| Formula | Symmetry | System | observed | Theory | Remark | Result |
|---|---|---|---|---|---|---|
| CuNiO$_4$ | - | two-dimensional (2D) nanosheet, in-plane ε$_{xx}$ = ε$_{yy}$ = +2% | - | PBE+U | - | ionization energy 7.93 eV |
| In$_5$Ga$_2$P$_4$As$_3$ | R3m | biaxially strained by +2% in the (11-20) plane | - | GFN1-xTB (tight binding) | - | volume 26.1 Å³/atom |
| Bi$_2$Al$_4$O$_9$ | Pbam | biaxially strained by -2% in the (001) plane | - | PBE0@PBE | - | calculated band gap 4.58 eV |
| Zr$_2$GeSiO$_8$ | I-4 | - | - | HSE06@PBE | - | calculated smallest direct gap 6.468 eV |
| LiScS$_2$ | R-3m | - | - | PBEsol | - | lowest optical phonon at the zone centre (negative if imaginary) 193.9 cm⁻¹; mean electronic relative permittivity 7.200 |
| Pb2HfNbO6 | P4/mmm | at 9 GPa | - | PBEsol | - | volume 13.0 Å³/atom |
| WNb | Cmmm | at the lattice parameters of TaNb | - | PET-OMat-S (machine-learned potential) | - | shear modulus (Hill average) 45.53 GPa; Young's modulus (Hill average) 125.9 GPa; Poisson's ratio (Hill average) 0.383; longitudinal speed of sound in a polycrystal 4.375 km/s; transverse speed of sound in a polycrystal 1.904 km/s; elastic Debye temperature 243.0 K |
| beta′-NbRu | - | at 3 GPa | - | optB88-vdW | - | density of states within about 0.2 eV of the Fermi level 1.225 states/eV per atom; mean Fermi velocity 4.482 10⁵ m/s |
| Ca$_3$WO$_6$ | R-3 | - | Ca3WO6 (P21/c): volume = 12.91 Å³/atom (diffraction) | PBEsol | - | volume 13.8 Å³/atom |
| Bi2Cr4O9 | Pbam | - | - | PBE+U | - | volume 13.8 Å³/atom |
| Janus SnSSe | - | biaxially strained by -1.5% in the (0001) plane | - | PBE+D3(BJ) | - | lattice constant a 3.698 Å; lattice constant c 5.991 Å; density 5.378 g/cm³; mean distance to the nearest neighbour 2.628 Å; shortest distance from Se to its first shell of neighbours 2.686 Å; longest distance from Se to its first shell of neighbours 2.686 Å |
| ZrMoN$_2$ | P-6m2 | - | - | PBEsol | without LO-TO splitting | top optical phonon 610 cm-1 |
| SnTiMoTe6 | Cm | - | - | LAK | doubtful: it includes the strain energy of another functional's geometry | energy of formation -0.20 eV/atom |
| Hf3Zr3Ge2O16 | C2 | - | - | PBEsol | doubtful: it includes the strain energy of another functional's geometry | energy of formation -3.16 eV/atom |
| SnSi7C8 | P3m1 | +2.4% biaxial strain in the (0001) plane | - | PBEsol+D3(BJ) | - | mean electron mass 0.37 m_e |
| WMoS$_3$Se | P3m1 | - | - | rev-vdW-DF2 | - | volume 18.5 Å³/atom |
| PtNiSi$_2$ | Pmn2$_1$ | - | - | PBEsol | - | energy of formation -0.63 eV/atom |
| fresnoite (Ba$_2$TiSi$_2$O$_8$) | - | biaxially strained by +4.5% in the (001) plane | - | r2SCAN | doubtful | energy relative to the unstrained cell 40.82 meV/atom |
| GeSi3C | R3m | +3.6% biaxial strain in the (0001) plane | - | PBE | - | density of states within about 0.2 eV of the Fermi level 0.064 states/eV per atom; energy relative to the unstrained cell 24.95 meV/atom; mean in-plane stress, positive in tension 6.433 GPa |
| YScAl$_2$O$_6$ | P2$_1$/c | - | - | PBEsol | - | lattice constant a 5.172 Å; lattice constant b 5.197 Å; lattice constant c 9.747 Å; density 4.168 g/cm³; mean distance to the nearest neighbour 1.845 Å; β of the conventional cell 120.3 ° |
| SnO$_2$ | P3$_1$21 | - | SnO2 (cassiterite, P42/mnm): static permittivity = 14 (natural mineral grains) | LDA | - | static permittivity 10.3 |
| PtNi$_7$Si$_8$ | Cm | +3% uniaxial deformation along [010] | - | r2SCAN+rVV10 | - | density of states within about 0.4 eV of the Fermi level 0.267 states/eV per atom; uniaxial stress, positive in tension 2.693 GPa |
| SrCd$_2$As$_2$ | P-3m1 | biaxially strained by -2.4% in the (0001) plane | - | r2SCAN+D3(BJ) | - | calculated smallest direct gap 0.768 eV |
| RbK2Mn2O4 | Cmcm | - | - | PBE+U | - | energy of formation -1.72 eV/atom |
| Sr$_2$PbHfO$_6$ | Pmm2 | - | - | PBE | - | mean electron mass 0.26 m_e |
| Sr3RuCrO7 | Amm2 | - | - | PBE+U | - | net moment 0.02 μB/atom |
| GeSi$_3$C$_3$Sn | P3m1 | at 6 GPa | - | TPSS | - | volume 13.6 Å³/atom |
| WS$_2$ | - | two-dimensional (2D) nanosheet, in-plane ε$_{xx}$ = ε$_{yy}$ = +1.2% | - | PBE | - | ionization energy 5.55 eV |
| 4H-BaRuO$_3$ | P6$_3$/mmc | biaxially strained by +2% in the (0001) plane | - | PBEsol | - | strain normal to the (0001) plane -1.199 % |
| ReSSe | P-6m2 | on the lattice of WSSe | - | PBE | - | net moment 0.02 μB/atom |
| MgCdS$_2$ | P3m1 | +3% uniaxial deformation along [11-20] | - | PBE | - | mean transverse strain -1.072 % |
| Sc$_4$GaN$_5$ | Immm | at the lattice parameters of Sc$_4$InN$_5$ | - | r2SCAN+rVV10 | - | mean electron mass 0.34 m_e |